DFT results

Formula; Symmetry; System; Functional; Remark; Result; experiment
HfTiSi4(110) surface; F222; d_slab = 4.3 Å; PBE; -; "mean distance to the nearest neighbour 2.476 Å; distance between the film's outermost nuclei 3.097 Å; shortest distance between two atoms 2.407 Å"; -
CaCN2; R-3m; neutral calcium interstitial (Ca_i), 32-atom simulation cell, with respect to the elemental phases; LDA; -; formation energy 1.71 eV; -
Zr4S2Se3Te3; P3m1; neutral selenium vacancy (VSe) (site 3 of 3), 48-atom simulation cell, with respect to the elemental phases; LDA; doubtful: it includes the strain energy of another functional's geometry; formation energy 2.38 eV; -
MgZn2O3; P31m; neutral zinc vacancy (VZn) (site 2 of 2), 36-atom simulation cell, with respect to the elemental phases; MACE-MPA-0 (machine-learned potential); -; formation energy 4.21 eV; -
zinc-blende AlP; -; gallium substitutional on aluminum (GaAl), substitution level 1/16; PBEsol; -; "lattice constant a 5.469 Å; mean distance from the doped site to its 4 nearest neighbours 2.363 Å; change in volume per atom -0.102 %"; -
VPtNi; Imm2; (100) surface, 5.3 Å film; PBEsol; -; surface energy 2.77 J/m2; -
CrBr3; R-3; -; LDA; -; largest spin moment on one atom 2.993 μB; ordered moment 2.83 μB (rhombohedral BiI3 type, for Cr, polarized neutron diffraction)
CoNiAl2(100) surface; Pmma; d_slab = 4.0 Å; r2SCAN; -; work function 4.75 eV; -
Ca2TiSnO6; P4/mmm; -; rigid-ion Morse (force field); -; "elastic constant C44 97.09 GPa; highest zone-centre vibration of the computed cell 861.1 cm⁻¹; Poisson's ratio (Hill average) 0.254; longitudinal speed of sound in a polycrystal 7.994 km/s; transverse speed of sound in a polycrystal 4.588 km/s; elastic Debye temperature 659.8 K"; -
cubic KBH4; F-43m; -; PET-MAD-S 1.6 (machine-learned potential); -; volume 12.0 Å³/atom; KBH4 (P42/nmc): volume 12.01 Å³/atom (diffraction)
C(111) surface; Fd-3m; 6.2 Å film with H-terminated surfaces; HSE06; -; electron affinity 0.82 eV; -
YTe(11-20) surface; P63/mmc; d_slab = 10.6 Å; PBE; -; "mean distance to the nearest neighbour 3.016 Å; distance between the film's outermost nuclei 8.781 Å; shortest distance between two atoms 2.950 Å"; -
PtAuSn8; C222; (010) surface, 5.9 Å film; PET-MAD-S 1.6 (machine-learned potential); -; surface energy 0.34 J/m2; -
Cd2SiGeAs4; I-4; -; PBEsol; -; "transverse speed of sound in a polycrystal 2.404 km/s; elastic Debye temperature 275.7 K"; -
TaW; Cmmm; -; PBE; -; volume 17.0 Å³/atom; -
Pt8SiGe3; P4/mmm; -; PET-OMAD-S (machine-learned potential); -; formation energy -0.49 eV/atom; -
NiPS4; C2/m; -; HSE06; -; net magnetic moment 0.17 μB/atom; -
β-TaNO(010) surface; P21/c; d_slab = 7.6 Å; HSE06@PBE; -; ionization energy 4.07 eV; -
BN; Fmm2; freestanding sheet, layer count 2; PBE0@PBE; -; calculated band gap 6.20 eV; BN (hexagonal, trilayer, P63/mmc): band gap 6.2 eV (few layers, doped, 3 layers, 4.7 K, scanning tunnelling spectroscopy)
rock-salt NbC(001) surface; -; d_slab = 6.7 Å; MEAM (force field); -; surface energy 2.51 J/m2; NbC (Fm-3m): mean surface energy 2.35 J/m²
Ba2OS; R-3m; neutral oxygen vacancy (VO), cell size N_atoms = 28; optB88-vdW; -; calculated gap between filled and empty levels 0.000 eV; -
BaB6; R-3m; neutral boron vacancy (VB), in-plane strain: +3% biaxial, plane: (111), cell size: 28 atoms, μ_Ba at the Ba-rich limit; LAK; doubtful: it includes the strain energy of another functional's geometry; formation energy 4.46 eV; -
NiAs-type ZrTe; P63/mmc; -; PBEsol; doubtful; mean Fermi velocity 3.372 10⁵ m/s; -
PdSeS(010) surface; Pca21; d_slab = 11.4 Å; revPBE; -; electron affinity 4.97 eV; -
CoNiB2; Amm2; -; PBEsol; -; "lattice constant a 2.975 Å; lattice constant b 2.873 Å; lattice constant c 7.213 Å"; -
Ta4N4Se3S; I4mm; -; PET-OMat-S (machine-learned potential); -; "transverse speed of sound in a polycrystal 2.646 km/s; elastic Debye temperature 367.2 K"; -
Al6P2As3Sb; Cm; -; PBE; -; calculated smallest direct gap 1.333 eV; -
Ta3WSi2; C2; arsenic substitutional on silicon (AsSi) (next to 2 Si and 8 Ta), As doping level: 8.33%; RPBE; -; density of states within about 0.4 eV of the Fermi level 0.632 states/eV per atom; -
Na2Li2Ba3SrH12; P-4m2; neutral lithium antisite on the sodium site (LiNa), 40-atom simulation cell, with respect to the elemental phases; SevenNet-0 (machine-learned potential); -; formation energy -0.90 eV; -
2H delafossite AgCoO2(11-20) surface; -; d_slab = 7.1 Å; r2SCAN; -; surface energy 1.71 J/m2; -
Heusler MnRh2Ge; -; -; PBEsol; -; net magnetic moment 1.16 μB/atom; saturation moment per atom 1.07 μB (L2_1)
hcp Li(0001) surface; -; d_slab = 10.0 Å; revPBE; -; work function 3.43 eV; Li (phase not stated): work function 2.9 eV (relatively uncertain value, field emission)